With PET-MAD-S 1.6 (machine-learned potential), we obtain for SrGa2 (P6/mmm) a single-crystal elastic constant C44 of 29.07 GPa, a Poisson's ratio from the Hill-averaged bulk and shear moduli of 0.201, an aggregate compressional wave velocity VP of 4.328 km/s, a speed of sound (shear waves, polycrystal) of 2.647 km/s and a θD^el of 296.2 K. With PET-OMAD-S (machine-learned potential), we obtain for L12 ScGa3 a formation energy per atom of -0.6 eV atom⁻¹. Calculations on Na2Ni3NbO8 (R-3m, #166) with PBE+U yield a unit-cell edge length a of 6.220 Å and a unit cell dimension c of 15.06 Å. With LDA, we obtain for Bi2FeAlO6 (Pmm2, #25) (remark: not the ground state) a computed band gap of 0.7 eV. With MACE-MPA-0 (machine-learned potential), we obtain for Sr2TiSnO6 (P4/mmm) a volume per atom of 13 A^3/atom. With LDA, we obtain for MoReTe4 (P-6m2, #187) (remark: doubtful: it includes the strain energy of another functional's geometry) a formation energy per atom of 0.0 eV atom⁻¹. With r2SCAN+rVV10, we obtain for CdSnO2 (P4mm, #99) a computed smallest direct gap of 1.254 eV. With PBE, we obtain for TaW2 (Fmmm, #69) (-2.4% uniaxial strain parallel to [001]) a DOS near EF (about ±0.2 eV) of 0.444 states/eV per atom and a ⟨vF⟩ of 7.726 10⁵ m/s. With PBE, we obtain for RuCoZr2Si8 (P2/m, #10) (at 2.5 gigapascals) a DOS near EF (about ±0.4 eV) of 0.353 states/eV per atom. Calculations on ordered GaAs0.75P0.25 (P-43m, #215) with PBEsol yield a volume per atom of 22 A^3/atom. With vdW-DF-cx, we obtain for Pb4Sb2S5Te2 (R-3m, #166) (-1.6% uniaxial strain parallel to [1-100]) (remark: doubtful: the gap is so narrow that the bands may be inverted) a harmonic average of the effective mass of holes over crystal directions of 0.100 m₀. Calculations on Fe2Pd3Ag3 (P4mm, #99) with EAM (force field) yield a single-crystal elastic constant C44 of 69.18 GPa. When unstrained HfO2 (P21/c) is measured, the volume is 11.53 Å³/atom (diffraction). Calculations on polar orthorhombic hafnia (Pca21, #29) (+1% equibiaxial strain in (001)) with PBE yield a volume per atom of 11 A^3/atom. Experiment gives Sb (Pm-3m) at ambient pressure a = 3.16 Å (diffraction). Experiment gives Sb (alpha (grey), rhombohedral, R-3m) at ambient pressure a density of 6.68 g/cm³ (298 K). With PBE, we obtain for simple cubic antimony (at 3 gigapascals) a unit-cell edge length a of 3.051 Å, a volumetric mass density of 7.117 g/cm³, an average nearest-neighbour interatomic distance of 3.051 Å, a d_min(Sb–first shell) of 3.051 Å, a d_max from Sb to its first coordination shell of 3.051 Å and a change in cell volume of -4.900 %. Calculations on Sr2NCl (strontium nitride chloride) (R-3m, #166) (-1.5% equibiaxial strain in (0001)) with HSE06@PBE yield a computed smallest direct gap of 3.094 eV. Calculations on ScGe2SbTe5 (P3m1, #156) (+3% equibiaxial strain in (0001)) with rev-vdW-DF2 yield a volume per atom of 30 A^3/atom. Calculations on FeCo2Mn2 (I4/mmm, #139) with PBE yield a formation energy per atom of 0.1 eV atom⁻¹. Calculations on Ge3C (P3m1, #156) with PBEsol yield a formation energy per atom of 0.5 eV atom⁻¹. With PBEsol, we obtain for Ca3Mn2O7 (Cmcm) (-2.4% biaxial strain in the (001) plane) a net magnetic moment μ of 0.5 μB per atom. Calculations on TiSn3S4Se4 (Cm) with PET-OMAD-S (machine-learned potential) yield a wavenumber of the lowest-lying optical phonon at the Brillouin zone centre (negative if imaginary) of 46.66 cm-1. Calculations on ordered Sn0.3Si0.7 (I-4m2, #119) with GFN1-xTB (tight binding) yield a volume per atom of 25 A^3/atom. Experimentally, unstrained AgInO2 (3-layer polytype, R-3m) has a = 3.276, c = 18.875 Å (powder X-ray diffraction). Calculations on delafossite silver indium oxide (R-3m, #166) (-1% equibiaxial strain in (0001)) with PBEsol yield a unit-cell edge length a of 3.246 Å, a unit cell dimension c of 18.93 Å, a volumetric mass density of 7.345 g/cm³, an average nearest-neighbour interatomic distance of 2.090 Å, a d_min(O–first shell) of 2.064 Å and a d_max from O to its first coordination shell of 2.168 Å. With PBEsol, we obtain for ordered Sn0.5Si0.5C (P3m1, #156) a volume per atom of 13 A^3/atom. Calculations on ordered In0.5Ga0.5S0.125Se0.875 (P3m1, #156) (+1.5% equibiaxial strain in (0001)) with HSE06@PBE yield a computed smallest direct gap of 0.893 eV. With MS2, we obtain for BaFe2PbO6 (P4/mmm, #123) a net magnetic moment μ of 0.7 μB per atom. When unstrained SiC (6H, P63mc) is measured, the density is 3.217 g/cm³ (X-ray). When unstrained SiC (α, hexagonal, P63mc) is measured, a = 3.073, c = 15.07 Å. With PBE, we obtain for 6H-silicon carbide (P63mc, #186) (-0.5% uniaxial strain parallel to [11-20]) a unit-cell edge length a of 3.093 Å, a unit cell dimension c of 15.19 Å, a volumetric mass density of 3.183 g/cm³, an average nearest-neighbour interatomic distance of 1.891 Å, a d_min(Si–first shell) of 1.890 Å and a d_max from Si to its first coordination shell of 1.903 Å. With PBEsol, we obtain for NaAg7O4 (R-3m) (on the lattice of CuAg7O4) a computed band gap of 0.2 eV. With LDA, we obtain for rock salt mercuric telluride (Fm-3m, #225) (starting from the P3121 structure) (remark: doubtful: the cell's symmetry or starting geometry may have kept it from a lower structure) a DOS near EF (about ±0.4 eV) of 0.511 states/eV per atom. Calculations on KLaTi2O6 (Fm-3m, #225) with r2SCAN yield a computed band gap of 2.2 eV. Measurements on LuCu2In (Fm-3m) find a volume of 17.24 Å³/atom (diffraction). Calculations on Heusler LuCu2In with PET-MAD-S 1.6 (machine-learned potential) yield a volume per atom of 17 A^3/atom. With LDA, we obtain for HfGeO4 (hafnium germanate) (Cmmm, #65) a wavenumber of the lowest-lying optical phonon at the Brillouin zone centre (negative if imaginary) of 128.4 cm-1, an orientationally averaged electronic relative permittivity εr,∞ of 4.642 and an isotropically averaged refractive index n(λ → ∞) of 2.155. Calculations on Ba2SnTiO6 (P4mm) with HSE06 yield a computed band gap of 3.8 eV.